Computed values

When EuCd2As2 (europium cadmium arsenide) (P-3m1) (on the lattice of BaCd2As2) is calculated with LDA (VWN), the net magnetization is 1.39 μB per atom. When unstrained EuCd2As2 (trigonal layered, P-3m1) is measured, the saturation moment per atom is 1.4 μB (4 K, magnetometry). When BaNbMnSb2 (barium niobium manganese antimonide) (I-4m2) (on the lattice of BaNbMnAs2) is calculated with optB88-vdW, the net magnetization is 0.35 μB per atom. We ran PBE on GdN (Fm-3m) (-0.5% biaxial strain in the (110) plane) and found that its net magnetization is 3.50 μB per atom. Experimentally, unstrained GdN (Fm-3m) has a saturation moment per atom of 3.3 μB (0 K). We ran r2SCAN on Fe4CdB4Pb (Cmmm) and found that its net magnetization is 0.68 μB per atom. When MnCr2O4 (manganese chromium oxide) (I41md) (+1.5% biaxial strain in the (100) plane) is calculated with PBEsol, the net magnetization is 0.00 μB per atom. Experiment gives unstrained MnCr2O4 (Fd-3m) a saturation moment per atom of 0.176 μB. When intermetallic TiNbCo6 (P-6m2) is calculated with r2SCAN (remark: doubtful), the net magnetization is 0.61 μB per atom. We ran PBE on Ba2CaCr10Cd (Immm) and found that its net magnetization is 0.00 μB per atom. When CoAgCu2 (P2) is calculated with PBE, the net magnetization is 0.40 μB per atom. When intermetallic LaMnZn2 (P4/mmm) is calculated with LDA, the net magnetization is 0.78 μB per atom. We ran PBEsol on Mn3SeTe2 (Imm2) and found that its net magnetization is 2.42 μB per atom. We ran PBEsol on MoVN2 (molybdenum vanadium nitride) (P4/mmm) (on the lattice of ZrVN2) (remark: doubtful) and found that its net magnetization is 0.17 μB per atom. We ran PBE+D2 on MnPd2Sb (manganese palladium antimonide) (Fm-3m) (on the lattice of MnCo2Sb) and found that its net magnetization is 0.96 μB per atom. Measurements on unstrained MnPd2Sb (phase not stated) find a saturation moment per atom of 1.1 μB. When spinel Ga2CoO4 (on the lattice of MnGa2O4) is calculated with PBEsol, the net magnetization is 0.00 μB per atom. When Mn2LiN2F2 (Cm) (+1% biaxial strain in the (001) plane, other dimensions held) is calculated with PBE+U (remark: not the ground state), the net magnetization is 1.00 μB per atom. When CdMnTe2 (cadmium manganese telluride) (R-3m) is calculated with PBEsol, the net magnetization is 0.00 μB per atom. When intermetallic Fe2Co3Ni3 (P-4m2) (+1.5% shear strain between [110] and [001]) is calculated with PBEsol, the net magnetization is 1.47 μB per atom.